DFT results

tetragonal B1 N4 Sc2 Y1 [I4/mmm] / PET-OMAD-S (machine-learned potential) / Voigt–Reuss–Hill shear modulus: 76.37 GPa / Hill Young's modulus E_H: 197.6 GPa / single-crystal elastic constant C11: 244.7 GPa / single-crystal elastic constant C12: 42.28 GPa / single-crystal elastic constant C13: 97.10 GPa / single-crystal elastic constant C33: 647.5 GPa
tetragonal barium hafnium niobium oxide (Ba₃HfNb₂O₉) [P4/mmm] / MACE-MPA-0 (machine-learned potential) / Voigt–Reuss–Hill shear modulus: 78.26 GPa / Hill Young's modulus E_H: 201.2 GPa / ν_H: 0.286 / polycrystalline P-wave velocity: 6.097 km/s / speed of sound (shear waves, polycrystal): 3.340 km/s / Debye temperature Θ_D from the average sound velocity: 454.4 K
hexagonal molybdenum cobalt germanide (MoCoGe) [P6̄2m] / PET-OMat-S (machine-learned potential) / Voigt–Reuss–Hill shear modulus: 87.09 GPa / Hill Young's modulus E_H: 228.7 GPa / single-crystal elastic constant C11: 310.5 GPa / single-crystal elastic constant C12: 127.8 GPa / single-crystal elastic constant C13: 166.3 GPa / single-crystal elastic constant C33: 290.9 GPa
tetragonal Ag1 Lu1 S1 Se1 [I4₁md] / PET-MAD-S 1.6 (machine-learned potential) / Voigt–Reuss–Hill shear modulus: 29.04 GPa / Hill Young's modulus E_H: 77.24 GPa / single-crystal elastic constant C11: 158.4 GPa / single-crystal elastic constant C12: 47.27 GPa / single-crystal elastic constant C13: 48.89 GPa / single-crystal elastic constant C33: 93.56 GPa
Sb4S3Se3 [Pm] / PET-MAD-S 1.6+D3(BJ) (machine-learned potential) / Voigt–Reuss–Hill shear modulus: 14.43 GPa / Hill Young's modulus E_H: 36.09 GPa / ν_H: 0.251
Pd [Fm-3m] / SevenNet-0 (machine-learned potential) / Voigt–Reuss–Hill shear modulus: 44.51 GPa / Hill Young's modulus E_H: 122.5 GPa / single-crystal elastic constant C11: 192.3 GPa / single-crystal elastic constant C12: 150.1 GPa / single-crystal elastic constant C44: 72.93 GPa; vs experiment: shear modulus = 48.3 GPa, Young's modulus = 117 GPa (fcc), C11 = 227 GPa (fcc, 300 K), C12 = 176.1 GPa (0 K, adiabatic), C44 = 71.7 GPa (single crystal)
HgCd2SeTe2 [I-4m2] / PET-OMAD-S (machine-learned potential) / Voigt–Reuss–Hill shear modulus: 12.36 GPa / Hill Young's modulus E_H: 33.87 GPa / single-crystal elastic constant C11: 65.11 GPa / single-crystal elastic constant C12: 26.86 GPa / single-crystal elastic constant C13: 38.77 GPa / single-crystal elastic constant C33: 50.70 GPa
tetragonal lead germanide (PbGe₃) [P4̄m2], at the lattice parameters of SnGe₃ / LDA / Voigt–Reuss–Hill shear modulus: 37.38 GPa / Hill Young's modulus E_H: 94.57 GPa / single-crystal elastic constant C11: 120.9 GPa / single-crystal elastic constant C12: 32.14 GPa / single-crystal elastic constant C13: 48.68 GPa / single-crystal elastic constant C33: 102.7 GPa
CrTaO4 [Pmn21] / PBEsol / Voigt–Reuss–Hill shear modulus: 57.71 GPa / Hill Young's modulus E_H: 140.1 GPa / highest spin magnetic moment among all atomic sites: 2.276 Bohr magnetons; vs experiment: CrTaO4 (alloy, P42/mnm): shear modulus = 107 GPa, Young's modulus = 268 GPa
trigonal scandium copper aluminum oxide (ScCu₂AlO₄) [P3̄m1] / PBE / Voigt–Reuss–Hill shear modulus: 54.53 GPa / Hill Young's modulus E_H: 145.5 GPa / single-crystal elastic constant C11: 214.5 GPa / single-crystal elastic constant C12: 74.84 GPa / single-crystal elastic constant C13: 94.68 GPa
trigonal hafnium zirconium aluminum carbide (Hf₃Zr₃Al₆C₁₀) [P3̄m1] / PET-OMAD-S (machine-learned potential) / Voigt–Reuss–Hill shear modulus: 147.6 GPa / Hill Young's modulus E_H: 353.7 GPa / single-crystal elastic constant C11: 390.6 GPa / single-crystal elastic constant C12: 121.8 GPa / single-crystal elastic constant C13: 96.82 GPa / single-crystal elastic constant C33: 351.7 GPa
trigonal ordered CdS₀.₇₅Te₀.₂₅ [P3m1] / PBEsol+D3 / Voigt–Reuss–Hill shear modulus: 12.88 GPa / Hill Young's modulus E_H: 36.28 GPa / single-crystal elastic constant C11: 84.52 GPa / single-crystal elastic constant C12: 60.37 GPa / single-crystal elastic constant C13: 51.37 GPa / single-crystal elastic constant C33: 101.2 GPa
tetragonal Fe-Ir-Pd compound FeIr₆Pd [P4/mmm] / MACE-MPA-0 (machine-learned potential) / Voigt–Reuss–Hill shear modulus: 166.3 GPa / Hill Young's modulus E_H: 425.3 GPa / single-crystal elastic constant C11: 490.9 GPa / single-crystal elastic constant C12: 239.6 GPa / single-crystal elastic constant C13: 231.2 GPa / single-crystal elastic constant C33: 494.1 GPa
orthorhombic ordered AlP₀.₇₅As₀.₂₅ [Amm2] / PET-OMAD-S (machine-learned potential) / Voigt–Reuss–Hill shear modulus: 40.48 GPa / Hill Young's modulus E_H: 103.7 GPa / ν_H: 0.280 / theoretical Vickers hardness (H_v, empirical model): 6.113 GPa / polycrystalline P-wave velocity: 6.981 km/s / speed of sound (shear waves, polycrystal): 3.857 km/s
tetragonal Ni-Cu-Al compound NiCuAl₂ [P4/mmm] / MACE-MPA-0 (machine-learned potential) / Voigt–Reuss–Hill shear modulus: 50.84 GPa / Hill Young's modulus E_H: 136.8 GPa / single-crystal elastic constant C11: 182.1 GPa / single-crystal elastic constant C12: 128.6 GPa / single-crystal elastic constant C13: 136.2 GPa / single-crystal elastic constant C33: 162.5 GPa
tetragonal Mn-Ir-Ni compound Mn₂Ir₃Ni₃ [P4mm] / PET-OMat-S (machine-learned potential) / Voigt–Reuss–Hill shear modulus: 121.6 GPa / Hill Young's modulus E_H: 302.2 GPa / single-crystal elastic constant C11: 318.5 GPa / single-crystal elastic constant C12: 134.9 GPa / single-crystal elastic constant C13: 145.9 GPa / single-crystal elastic constant C33: 272.6 GPa